Computed values

r2SCAN+rVV10 run on BaZnOS [Cmcm] finished: cell volume per atom = 19.2 A^3/atom; vs experimental value: volume = 19.47 Å³/atom (240 K, diffraction)
r2SCAN+rVV10 run on KCu3Te2 [C2/m] finished: cell volume per atom = 22.7 A^3/atom; vs experimental value: volume = 23.66 Å³/atom (diffraction)
r2SCAN meta-GGA run on Lu3Ru11B4 [P6/mmm] finished: cell volume per atom = 14.2 A^3/atom
r2SCAN+rVV10 run on Ba(OH)F·H2O [Pmc21] finished: cell volume per atom = 10.8 A^3/atom
r2SCAN+U run on CuV2O6 [P-1] finished: cell volume per atom = 12.3 A^3/atom
r2SCAN+rVV10 run on SrZnF4 [I41/a] finished: cell volume per atom = 14.1 A^3/atom; vs experimental value: volume = 14.42 Å³/atom (diffraction)
GGA-PBE run on Rb2Ni3Te4 [Fmmm] finished: cell volume per atom = 30.8 A^3/atom
r2SCAN meta-GGA run on LaFeO4 [I41/amd] finished: cell volume per atom = 15.0 A^3/atom